Computed values

NiSeO4 in Cmcm | evGW@r²SCAN (remark: not the ground state) | calculated band gap: 5.5 eV
Ba2BiVN4 in P4mm | DFT (LDA) | calculated band gap: 0.0 eV
Zr2Nb2Ge3 in C2/m, +1.5% equibiaxial strain in (001) | hybrid DFT (HSE06) | calculated band gap: 0.0 eV
Pb5S2Se2Te in C2/m, uniaxial [010] strain of -1.5% | DFT-PBEsol (remark: doubtful: the gap is so narrow that the bands may be crossed or inverted) | calculated band gap: 0.1 eV
SrRuAl2 in Cmcm, lattice fixed to that of SrNiAl2 | hybrid DFT (HSE06) | calculated band gap: 0.0 eV
W3MoSe6Te2 in Pmm2 | GW (G0W0@PBE) | calculated band gap: 1.2 eV
B2Al3N4P in I-4m2 | hybrid DFT (HSE06) | calculated band gap: 2.2 eV
Ba2CN2Cl2 in C2/m, lattice fixed to that of Eu2CN2Cl2 | optB86b-vdW+U+SOC | calculated band gap: 3.9 eV
ScGa6As7 in R3m | hybrid DFT (HSE06) | calculated band gap: 1.4 eV
Ru5Co3 in Im-3m | hybrid DFT (HSE06) | calculated band gap: 0.0 eV
MgPbSSe in P-6m2, +1.6% equibiaxial strain in (0001) | GW (G0W0@PBE) | calculated band gap: 1.2 eV
NaAuTe2 in C2/m, +1% equibiaxial strain in (001) | SOGGA | calculated band gap: 0.0 eV
Mg2ScNbO6 in Fm-3m | DFT (LDA) | calculated band gap: 1.2 eV
Cr in Im-3m, +4.5% shear strain between [001] and [110] | MS2 | calculated band gap: 0.0 eV; vs experimental value: unstrained Cr (Im-3m): band gap = 0 eV (a metal, no gap)
CdZnGe2As4 in I-4, uniaxial strain ∥ [001]: +1.6%, transverse dimensions constant | hybrid DFT (HSE06) | calculated band gap: 0.6 eV
V3Pt in Pm-3m | hybrid DFT (HSE06) | calculated band gap: 0.0 eV; vs experimental value: V3Pt (Pm-3n): band gap = 0 eV (a metal, no gap)